DFT results

When copper is calculated with LDA, the elastic tensor component C44 is 98.34 GPa, the isotropic Poisson ratio (VRH) is 0.348, the polycrystalline longitudinal elastic wave velocity vl is 5.313 km s⁻¹, the vt (polycrystal) is 2.562 km s⁻¹ and the Debye temperature derived from elastic moduli is 385.8 K. In the lab, it shows a C44 of 75.4 GPa (cubic, single crystal, 298 K), a Poisson's ratio of 0.35 (298 K), a longitudinal speed of sound of 5 km/s (298 K), a transverse speed of sound of 2.27 km/s (298 K) and a Debye temperature of 310 K (fcc, X-ray diffraction).
We ran GFN1-xTB (tight binding) on 3R-molybdenum disulfide (R3m, no. 160) ([11-20]–[0001] shear strain: +2.25%) (remark: doubtful: it relaxed to a cell whose proportions differ from the given one's by over 8%) and found that its direction-averaged hole mass mh (harmonic mean) is 0.990 mₑ, its strain energy per atom is 0.256 meV per atom and its tangential stress is 0.197 GPa. In the lab, unstrained MoS2 (2H, P63/mmc) shows a hole mass of 0.8 m_e (in the basal plane, 20 K, ARPES).
We ran PBEsol on monoclinic Sr2RuFeO6 (C2/m, no. 12) (uniaxially strained by +1% along [100]) (remark: doubtful) and found that its mean atomic volume is 11.6 Å³/atom.
We ran optB88-vdW on monoclinic C12H12S4 (P2_1/c, no. 14) (pressurized to 6 GPa) and found that its calculated direct band gap is 0.911 eV.
We ran PBEsol on cubic ScAg4Sn (F-43m, no. 216) and found that its mean atomic volume is 19.0 Å³/atom.
We ran r2SCAN on rhombohedral Bi2Sn3Sb6 (R3m, no. 160) (pressurized to 0.5 GPa) and found that its unit-cell edge length a is 4.398 Å, its lattice constant c is 60.33 Å, its density is 7.417 g cm⁻³, its nearest-neighbor distance averaged over all atoms is 3.007 Å, its smallest first-neighbour distance of bismuth is 3.023 Å and its distance from bismuth to the furthest atom in its first coordination sphere is 3.397 Å.
We ran r²SCAN+D3(BJ) on Bi2Se (P-3m1) (+0.75% shear strain between [11-20] and [1-100]) (remark: doubtful: the k-mesh, or the interpolation on it, may be too coarse) and found that its strain energy per atom is 0.157 meV per atom and its tangential stress is 0.213 GPa.
We ran HSEsol on triclinic C4H10Br2CuN10 (P-1, no. 2) (pressurized to 4 GPa) and found that its magnetic moment is 0.04 μB per atom.
When Ti8ZnC4 (I4/m) is calculated with r2SCAN, the density is 4.732 g cm⁻³, the nearest-neighbor distance averaged over all atoms is 2.162 Å, the unit-cell edge length a is 10.57 Å, the lattice constant c is 3.115 Å and the average Zn-site bond length (10 nearest neighbors) is 2.990 Å.
When orpiment (As2S3) (P21/c) (-3.6% uniaxial strain along [001]) is calculated with r²SCAN+D3(BJ), the mean atomic volume is 23.6 Å³/atom. As measured, unstrained As2S3 (P21/c) has a volume of 23.38 Å³/atom (diffraction).
When tetragonal Pd5PbP (P4/mmm, no. 123) is calculated with r2SCAN, the elastic tensor component C33 is 215.1 GPa, the elastic tensor component C44 is 30.78 GPa, the isotropic Poisson ratio (VRH) is 0.379, the polycrystalline longitudinal elastic wave velocity vl is 4.303 km s⁻¹, the vt (polycrystal) is 1.900 km s⁻¹ and the Debye temperature derived from elastic moduli is 252.5 K.
When Hg4ZnSe4Te (Imm2) (-2% biaxial strain in the (001) plane) is calculated with r2SCAN, the distance from mercury to the furthest atom in its first coordination sphere is 2.804 Å and the perpendicular strain ε⊥ along the (001) normal is 2.800 %.
When orthorhombic scandium(III) telluride (Fddd, no. 70) (pressurized to 1.5 GPa) is calculated with HSE06, the calculated direct band gap is 0.501 eV.
We ran MACE-MPA-0 (machine-learned potential) on hexagonal TaAl2 (P6_422, no. 181) and found that its mean atomic volume is 16.6 Å³/atom.
When cubic Mn2FeAs (F-43m, no. 216) ((110) in-plane biaxial strain of +2%) is calculated with PBEsol (remark: doubtful), the magnetic moment is 0.75 μB per atom.
We ran r2SCAN on Ba2CdS3 (Pnma) (+5.4% shear strain between [100] and [001]) and found that its nearest-neighbor distance averaged over all atoms is 2.757 Å, its smallest first-neighbour distance of cadmium is 2.520 Å and its distance from cadmium to the furthest atom in its first coordination sphere is 2.585 Å.
When Pt4AuNi5 (P4/mmm) is calculated with HSEsol, the calculated electronic band gap is 0.00 eV.
When tetragonal VCo5Cu2 (I4/mmm, no. 139) is calculated with SevenNet-0 (machine-learned potential), the lowest optical phonon frequency at Γ (imaginary shown as negative) is -27.93 cm^-1.
We ran r2SCAN on trigonal PbZn3SSe3 (P3m1, no. 156) and found that its effective mass of electrons is 0.84 mₑ.
When TiFe4Ir (F-43m) (spins up-up-down-down) is calculated with LDA (VWN), the magnetic moment is 0.00 μB per atom.
When tetragonal La2Ir4GeSn3 (P-4m2, no. 115) is calculated with PET-MAD-S 1.6 (machine-learned potential), the mean atomic volume is 21.1 Å³/atom.
We ran PBEsol on monoclinic BaMgAg2Au3 (C2, no. 5) and found that its average DOS within approximately ±0.2 eV of the Fermi level is 0.355 states/eV per atom, its G_VRH is 27.07 GPa, its aggregate Young's modulus Y (VRH) is 73.10 GPa, its isotropic Poisson ratio (VRH) is 0.350, its polycrystalline longitudinal elastic wave velocity vl is 3.246 km s⁻¹ and its vt (polycrystal) is 1.558 km s⁻¹.
When orthorhombic Y4Ga3Sn (Pmm2, no. 25) is calculated with optPBE-vdW, the average DOS within approximately ±0.2 eV of the Fermi level is 0.774 states/eV per atom.
We ran PET-OMat-S (machine-learned potential) on rhombohedral TaW6Al (R-3m, no. 166) and found that its G_VRH is 90.34 GPa, its aggregate Young's modulus Y (VRH) is 242.3 GPa, its elastic tensor component C11 is 400.0 GPa, its elastic tensor component C12 is 196.1 GPa, its elastic tensor component C13 is 167.3 GPa and its elastic tensor component C33 is 422.4 GPa.